Computed values

1. Hg₇STe₆ (I-4m2, No. 119), neutral Va_Hg (site 1 of 4), 28-atom supercell: LDA (remark: doubtful) net spin magnetisation per cell 0.000 μB
2. CaSn₂Se₃ (C2/m, No. 12): HSE calculated electronic band gap 0.81 eV
3. Mn₅Ga₆ (Immm, No. 71): r²SCAN density of states N(E) averaged over approximately EF ± 0.4 eV 0.475 states/eV per atom, DOS spin polarization near EF -25.62 %, largest single-site spin moment (m_max) 3.443 μB
4. Y₃CuO (Cmcm, No. 63), neutral Va_O, 30-atom supercell: HSEsol density of states N(E) averaged over approximately EF ± 0.4 eV 0.670 states/eV per atom
5. FeNi₆Ge (P4/mmm, No. 123), Co_Fe, 1-in-4 replacement: GGA-PBEsol density of states N(E) averaged over approximately EF ± 0.4 eV 0.901 states/eV per atom, DOS spin polarization near EF -40.53 %, net spin magnetisation per cell 20.4 μB, largest single-site spin moment (m_max) 2.906 μB
6. Ca₃GaO (Pm-3m, No. 221), In_Ga, 1-in-8 replacement: r²SCAN unit-cell parameter a 4.786 Å, doped-site bond distance d_avg, averaged over the 12 nearest neighbours 3.410 Å, relative change in volume per atom 0.727 %
7. Si₃Ge₂Sn (Cm, No. 8): r²SCAN volume per atom 23.1 Å3/atom
8. Ti₃Sn (Pm-3m, No. 221), Cd_Sn, 1-in-8 replacement: LDA density of states N(E) averaged over approximately EF ± 0.4 eV 1.512 states/eV per atom
9. YPtZnAl₂ (I4mm, No. 107): PET-MAD-S 1.6 (machine-learned potential) bulk modulus B 97 GPa
10. Cs₂NaVO₄(010) slab (P2₁/m, No. 11), d_slab = 6.1 Å: PET-OMAD-S (machine-learned potential) surface energy 0.26 J/m2
11. cuprous aluminum tetrachloride (Pna2₁, No. 33), Te_Cl (site 1 of 4), 1-in-16 replacement: HSE calculated width of the largest electronic gap close to EF 2.527 eV, calculated electronic gap between occupied and empty levels 1.585 eV, net spin magnetisation per cell 1 μB, largest single-site spin moment (m_max) 0.544 μB; vs lab value: undoped CuAlCl4 (P-42c): optical gap 4.39 eV (powder, diffuse reflectance)
12. CuSnBiSe3 (P21/m), (001) surface, 8.8 Å film: GGA-PBEsol surface energy 0.25 J/m2
13. Fe₂NiGa (P4/mmm, No. 123), Pt_Ni, doped with 12.5% platinum: r²SCAN density of states N(E) averaged over approximately EF ± 0.4 eV 0.607 states/eV per atom, DOS spin polarization near EF -45.12 %, net spin magnetisation per cell 44 μB, largest single-site spin moment (m_max) 2.820 μB
14. BaSr₂CrF₈ (P-1, No. 2), neutral Ba_Sr, 36-atom supercell: r2SCAN+rVV10 net spin magnetisation per cell 12 μB, largest single-site spin moment (m_max) 3.277 μB
15. RaCa₂As₂(11-20) slab (P-3m1, No. 164), d_slab = 9.7 Å: HISS calculated electronic band gap 1.73 eV
16. MgGa2Te4 (R-3m), sheet, 1 layer: HISS electron affinity χ 3.93 eV
17. KVSe₂(11-20) slab (P6₃/mmc, No. 194), d_slab = 8.7 Å: WC (remark: doubtful: the cells may differ in a second way, such as a distortion that only some of them made, so their differences needn't come from the stated change) calculated electronic band gap 0.00 eV
18. Bi4Sb2Se9 (C2/m): BLYP+D3 (remark: doubtful: it includes the strain energy of another functional's geometry) formation energy per atom -0.33 eV atom⁻¹
19. Ca5Mg4Y (P4/mmm), neutral Y vacancy, 40-atom cell: r2SCAN+D3(BJ)-ATM density of states N(E) averaged over approximately EF ± 0.4 eV 0.946 states/eV per atom
20. Zr₂PdAl (P4/mmm, No. 123), Hf_Zr, 1-in-16 replacement: HISS density of states N(E) averaged over approximately EF ± 0.4 eV 0.614 states/eV per atom
21. Mg₄Au₃As(10-10) slab (R-3m, No. 166), d_slab = 4.0 Å: r²SCAN vacuum work function 4.08 eV
22. ScPdGa, (001) film, about 8 Å thick, with Si for the outermost Ga: GGA-PBEsol average nearest-neighbor distance 2.570 Å, thickness t measured between outermost atomic centres 6.211 Å, nearest-neighbor distance between a substituted site and the rest of the film 2.452 Å
23. UNi₂ (P6₃/mmc, No. 194), Nb_U, 1-in-12 replacement: GGA-PBEsol unit-cell parameter a 4.831 Å, c-axis length 8.094 Å, doped-site bond distance d_avg, averaged over the 16 nearest neighbours 2.877 Å, relative change in volume per atom -0.782 %
24. IrSn4 (Ccce), (010) surface, 23.0 Å film: PET-MAD-S 1.6 (machine-learned potential) surface energy 0.65 J/m2